DFT results

r2SCAN gives the neutral Cu_Al defect (next to 6 Al and 6 Cu) in CuAl2 [C2/m] (36-atom cell, Al-rich) (remark: doubtful: it includes the strain energy of another functional's geometry) a formation energy of 0.24 eV.
r2SCAN predicts that the Ge_Al defect (next to 4 Cu and 4 Ir) in Al4Cu2CoIr [P4mm] (25% Ge) has a density of states within about 0.4 eV of the Fermi level of 0.335 states/eV per atom, a spin polarisation near the Fermi level of 5.40 %, a net spin moment of the cell of 0.570 μB and a largest spin moment on one atom of 0.795 μB.
r2SCAN gives Hf3CoRu2B3 [Amm2] (remark: doubtful: the average over energy may be far from the value at the Fermi level itself, and can even change the other way) a density of states within about 0.4 eV of the Fermi level of 0.268 states/eV per atom.
TPSS gives GaAlAsSb [P3m1] a calculated widest gap near the Fermi level of 0.494 eV and a calculated gap between filled and empty levels of 0.494 eV.
HSE06@PBE gives the (110) facet of ZrSiO4 (zirconium(IV) silicate) [I41/amd] (7.0 Å film) a calculated smallest direct gap of 6.341 eV.
MACE-MPA-0 (machine-learned potential) gives NbC [F-43m] a formation energy of 0.01 eV per atom. Measurements on NbC (Fm-3m) find a formation enthalpy of -141 kJ/mol, or -0.731 eV per atom.
PBEsol gives a nanosheet of InBiSe2Te [R3m] (1 layer) (remark: doubtful) an electron affinity of 4.89 eV.
r2SCAN gives the (010) facet of TaAsP [C2/m] (8.3 Å film) a work function of 4.70 eV.